Calculated properties

BiPd$_6$Tm (Fm$\bar{3}$m, #225) by DFT (r2SCAN) → volume 16.9 Å3/atom
TaZrSi (Pnma, #62) by DFT (PBEsol) → volume 17.5 Å3/atom
Zn$_4$La (I4/mmm, #139) by r²SCAN+rVV10 → volume 19.1 Å3/atom; vs expt.: Zn4La (Cmcm): volume 20.01 Å³/atom (296 K, diffraction)
gadolinium orthotantalate (P2/c, #13) by DFT (r2SCAN) → volume 12.6 Å3/atom; vs expt.: volume 12.61 Å³/atom (diffraction)
Al$_{32}$Zr$_8$C$_{32}$O (P3m1, #156), spin polarisation off by DFT (r2SCAN) → volume 11.8 Å3/atom
N$_8$S$_{16}$As$_7$F$_{48}$P (C2/m, #12) by rev-vdW-DF2 → volume 15.8 Å3/atom
HgAgMg (I4mm, #107) by DFT (r2SCAN) → volume 19.1 Å3/atom
CdAgBr$_3$ (P2$_1$, #4) by r²SCAN+D4 → volume 31.2 Å3/atom